Calculations on AlSc2Y2N5 (space group R3m) (+1% [1-100] uniaxial strain) with CAM-B3LYP+SOC yield a calculated lowest direct band-gap energy E_dir of 4.966 eV, a strain-induced change in total energy of 0.995 meV atom⁻¹ and a uniaxial tensile stress (negative in compression) of 2.613 GPa.

Calculations on hexagonal sodium antimonide with HSE06 yield a calculated energy band gap of 1.0 eV. Experiment gives it a band gap of 1.1 eV (hexagonal, n-type photocathode).

Calculations on Cu4BaAs2 (space group Cmmm) (under an applied pressure of 10 GPa) with r2SCAN+SOC yield a N(E) within ~0.2 eV of E_F of 0.354 states/eV per atom.

Calculations on zinc silicate (space group I-42m) with PBEsol yield an atomic volume of 12 A^3/atom. In the lab, Zn2SiO4 (R-3) shows a volume of 12.52 Å³/atom (diffraction).

Calculations on Pt2Zr2Sr (space group I4/mmm) with LDA yield a N(E) within ~0.2 eV of E_F of 0.509 states/eV per atom.

With LDA, we obtain for Ni5SiAs (space group P4/mmm) a N(E) within ~0.2 eV of E_F of 0.576 states/eV per atom.

With LDA, we obtain for T′-PdLa2O4 (space group I4/mmm) (remark: doubtful: it includes the strain energy of another functional's geometry) a formation energy from the elements of -2.9 eV atom⁻¹.

Calculations on HgTe (space group F-43m) (at 2 GPa) with PBEsol yield an atomic volume of 33 A^3/atom. In the lab, HgTe (F-43m) at ambient pressure shows a volume of 33.50 Å³/atom (diffraction).